Experiment gives ZnTe (P63mc) a band gap of 2.3 eV (nanostructure, micro-photoluminescence of single nanowires at room temperature). Calculations on substitutional Fe on the Zn site in hexagonal ZnTe [P6_3mc, hexagonal] (12.5% Fe) with CAM-B3LYP yield a theoretical maximum bandgap in the neighbourhood of the Fermi energy of 4.477 eV, a theoretical occupied-unoccupied gap of 4.477 eV, a total spin magnetic moment of the cell of 4 μ_B and a maximum local spin moment of 3.528 μ_B.

With PBEsol+DMFT, we obtain for the neutral P vacancy in V5B2P [I4/mcm, tetragonal] (32-atom cell) a largest local d moment surviving at long times in the paramagnet of 0.178 μ_B and a largest instantaneous d-electron local moment of 1.850 μ_B.

Calculations on intermetallic Mg2Y3In [P-3m1, trigonal] with SOGGA yield a N(E) within ~0.2 eV of E_F of 0.935 states/eV per atom.

Calculations on the (001) surface of VW [Imma] (4.3 Å film) with r2SCAN yield a work function of 4.8 eV.